Calculated properties

LiMgTaO4 (P4122) by r²SCAN -> formation energy -2.94 eV per atom
AgTe (P-421m), (001) surface plane by r²SCAN+D4 -> surface energy 0.18 J/m2
trigonal BaSi2 (P-3m1) by HSE06 -> computed Eg 0.00 eV [experiment: BaSi2 (phase not stated): band gap 1.3 eV (approximate value)]
Ca3Mg2RuO3 (P4/mmm) by r²SCAN+rVV10, for its lowest face -> surface energy γ 0.77 J/m2, work function 2.27 eV
Sr3BSbN2 (Pnma) by r²SCAN+rVV10 -> V/N 26.0 A^3/atom
SrZn3Al2 (Pnma) by r²SCAN -> magnetic moment 0.00 μB/atom
Sn2GeS3 (Pnma) by r²SCAN+rVV10 -> formation energy -0.43 eV per atom
Ti2Al5Si (P-4m2) by r²SCAN -> magnetic moment 0.00 μB/atom
Sr2CoTaO6 (P-62c), (10-13) surface plane, without spin polarization by r²SCAN (remark: may be polar) -> surface energy 1.58 J/m2
In2(CO3)3 (R32) by r²SCAN -> V/N 11.6 A^3/atom
CsPd2Te3 (R-3m) by r²SCAN -> magnetic moment 0.00 μB/atom
Y2Mg2Si2Te (P63/mmc), (0001) surface plane by r²SCAN+rVV10 -> surface energy 0.87 J/m2
ZrPtAu (I4mm) by r²SCAN -> formation energy -0.96 eV per atom
MgF2 (Pnma) by r²SCAN+rVV10 -> V/N 11.2 A^3/atom [experiment: MgF2 (P42/mnm): volume 10.87 Å³/atom (diffraction)]
N2O3 (P-421m) by r²SCAN+rVV10 -> volumetric mass density 1.39 g/cm³, E_hull (compound itself excluded from the hull) 297 meV/atom, cohesion energy 3.54 eV per atom [experiment: N2O3 (solid): density 1.782 g/cm³ (78 K)]
Ti15TeO32 (Cm) by r²SCANh -> formation energy -3.18 eV per atom
B3C17 (R-3), (0001) surface plane by r²SCAN -> surface energy 2.97 J/m2
YAuO2 (R-3m) by HSEsol -> magnetic moment 0.00 μB/atom
K5Ba3Bi4Hf4O24 (P-42m) by r²SCAN -> magnetic moment 0.00 μB/atom
Hf3ZrO8 (P-1) by r²SCAN -> magnetic moment 0.00 μB/atom
Na2Si3O7 (C2/c), compare: mixture by BEEF-vdW -> E_f (BEEF-vdW) -2.495 eV per atom, Bayesian error estimate for the energy of formation (BEEF-vdW) 0.230 eV per atom, ensemble error estimate for the energy with respect to the mixture of competing phases 39 meV/atom, proportion of ensemble members predicting it to be more stable than the competing-phase mixture 0.00 %
Sc4Os3In (Cmmm) by r²SCAN -> V/N 17.6 A^3/atom
Rh5Ge3 (P63/mcm) by r²SCAN -> volumetric mass density 10.29 g/cm³, E_hull (compound itself excluded from the hull) 101 meV/atom, cohesion energy 5.25 eV per atom, N(EF) 0.69 per eV per atom [experiment: Rh5Ge3 (orthorhombic, Pbam): density 11.6 g/cm³ (pycnometric)]
YCuAs2 (P4/nmm), (112) surface plane by r²SCAN+rVV10 -> electron work function 4.31 eV
YMgAlSiO6 (Ibca) by r²SCAN -> volumetric mass density 4.17 g/cm³, cohesion energy 6.46 eV per atom
Ba4Zr4Al14Te (P4/mmm) by r²SCAN (remark: the magnetic order is undecided) -> magnetic moment 0.02 μB/atom
Si2Se3S (I212121) by G₀W₀@r²SCAN -> computed Eg^G₀W₀ 2.87 eV
K2Ca5S2 (P-3m1) by r²SCAN+rVV10 -> interlayer slip barrier per unit area 0.19 meV/Å^2, sliding energy barrier (higher value if there are two interlayer gaps) 0.19 meV/Å^2
SrLaScGeO6 (R3) by r²SCAN -> magnetic moment 0.00 μB/atom
Rb2BeSe2 (Ibam), (010) surface by r²SCAN+rVV10 -> surface energy 0.24 J/m2
Pd4GaAl4 (R-3m) by r²SCAN -> volumetric mass density 7.33 g/cm³, E_hull (compound itself excluded from the hull) 37 meV/atom, cohesion energy 4.52 eV per atom, N(EF) 0.23 per eV per atom
Tb2Ge2O7 (C2/m), (20-1) surface plane by r²SCAN -> surface energy 1.09 J/m2